Computed values

Calculations on Ag2BaAs2 (space group I4/mmm, no. 139) (-0.8% [001] uniaxial strain) with optB88-vdW yield an average volume per atom of 23.8 Å³/atom. Experiment gives unstrained Ag2BaAs2 (I4/mmm) a volume of 23.02 Å³/atom (295 K, diffraction).

With optPBE-vdW, we obtain for AlCoIrTi (space group F-43m, no. 216) an E_f of -0.84 eV per atom.

Calculations on B2Al5As4Sb3 (space group R3m, no. 160) with PET-OMat-S (machine-learned potential) yield an elastic modulus C44 of 34.83 GPa, an isotropic Poisson ratio (VRH) of 0.269, an empirically predicted hardness H_V of 5.349 GPa, a polycrystalline P-wave velocity of 5.174 km/s, a speed of sound (shear waves, polycrystal) of 2.909 km/s and a Debye temperature Θ_D from the average sound velocity of 337.5 K.

With WC, we obtain for cubic LaTiO3 (space group Pm-3m) a calculated band gap of 0.00 eV. In the lab, LaTiO3 (phase not stated) shows a band gap of 0.2 eV (antiferromagnetic insulating state, below 125 K).

With HSE06, we obtain for Mo5Ta3 (space group Imm2, no. 44) an average volume per atom of 16.3 Å³/atom.

With LDA, we obtain for GaScY2N4 (space group Cmmm, no. 65) an E_f of -1.54 eV per atom.

With PET-OMat-S (machine-learned potential), we obtain for L12 Ni3Ge an arithmetic mean of the Voigt and Reuss shear moduli of 87.68 GPa, a Young's modulus (Voigt–Reuss–Hill average) of 227.9 GPa, an elastic modulus C11 of 275.1 GPa, an elastic modulus C12 of 147.1 GPa, an elastic modulus C44 of 108.3 GPa and an isotropic Poisson ratio (VRH) of 0.300. Experimentally, it has a C11 of 263 GPa (single crystal), a C12 of 143 GPa (single crystal) and a C44 of 103 GPa (single crystal).

Calculations on Sn2ZrS4Se2 (space group Cm, no. 8) with HSE06+D3 yield an average volume per atom of 24.7 Å³/atom.